GGA-PBE predicts that Na3VAs2 (space group Ibam) has a largest spin moment on one atom of 0.250 μB. PBE0 predicts that ilmenite-type MnSnO3 (space group R-3) (under 6 GPa pressure) has a largest spin moment on one atom of 4.564 μB. r²SCAN gives Ba4Fe6WO16 (space group C2) a largest spin moment on one atom of 3.950 μB. Experimentally, unstrained K2NiF4 (K2NiF4 type, I4/mmm) has an ordered moment of 2 μB (for Ni). PW91 predicts that layered perovskite K2NiF4 (under +3.38% shear between [100] and [001]) has a largest spin moment on one atom of 1.603 μB. HSEsol predicts that RbYCr2O6 (space group P4/mmm) ([100] axis strained uniaxially by -1.2%) has a largest spin moment on one atom of 1.801 μB. GGA-PBE predicts that CaFeSn (space group Imm2) has a largest spin moment on one atom of 2.590 μB. PBE+U gives CrP2O7 (space group P21) a largest spin moment on one atom of 2.210 μB. HSEsol gives a sheet of VFeBr6 (+1.6% biaxial strain in its plane) (remark: not the ground state) a largest spin moment on one atom of 4.015 μB. PBE+U predicts that MnSe (space group Cmc21) ([010] axis strained uniaxially by +2%) has a largest spin moment on one atom of 4.452 μB. HSE06+D3(BJ)-ATM gives SrCaRu2O6 (space group I-42m) ([110] axis strained uniaxially by +3%) a largest spin moment on one atom of 1.091 μB. HSE03 gives a sheet of MgFeClBr3 a largest spin moment on one atom of 3.619 μB. GGA-PBEsol gives a sheet of CdMnCl4 (+2% uniaxial strain in its plane, at right angles to a shortest lattice vector, other dimensions held) a largest spin moment on one atom of 4.329 μB, an energy relative to the unstrained cell of 1.078 meV/atom and a uniaxial stress, positive in tension of 0.632 N/m. r²SCAN predicts that Sr8V4O17 (space group Imm2) has a largest spin moment on one atom of 1.660 μB. In experiments on unstrained CrN (orthorhombic, Pnma), the ordered moment is 2.4 μB (for Cr). r2SCAN+rVV10 gives CrN (space group I4/mmm) ([001] axis strained uniaxially by +1%) a largest spin moment on one atom of 2.550 μB. r²SCAN predicts that CsCoAsO4 (space group Pna21) has a largest spin moment on one atom of 2.650 μB. When CsNiCl3 (P63/mmc) is measured, the ordered moment is 1.04 μB (for Ni, neutron scattering). GGA-PBEsol gives CsNiCl3 (space group P63/mmc) a largest spin moment on one atom of 1.443 μB. rev-vdW-DF2 predicts that Ru3HgC (space group Pm-3m) ([110] axis strained uniaxially by -3%) (remark: doubtful) has a largest spin moment on one atom of 0.000 μB, an energy relative to the unstrained cell of 10.89 meV/atom and a uniaxial stress, positive in tension of -8.689 GPa. r²SCAN gives LiVBr4 (space group I41md) a largest spin moment on one atom of 1.925 μB. As measured, WV2O6 (P42/mnm) has an ordered moment of 0.9 μB (for V, neutron powder diffraction). r²SCAN predicts that inverse trirutile WV2O6 has a largest spin moment on one atom of 1.840 μB. GGA-PBEsol predicts that ScBi2FeO6 (space group R3) (remark: not the ground state) has a largest spin moment on one atom of 3.682 μB. r²SCAN predicts that Ce2YScO6 (space group P3m1) has a largest spin moment on one atom of 0.954 μB. GGA-PBE predicts that VPt2Si2Ge (space group Fmmm) has a largest spin moment on one atom of 2.160 μB. LDA+U predicts that VSnS4 (space group P3m1) (-2.25% biaxial strain parallel to (0001)) has a largest spin moment on one atom of 1.336 μB. HSEsol gives CdMn2Te3 (space group P-3m1) a largest spin moment on one atom of 4.449 μB.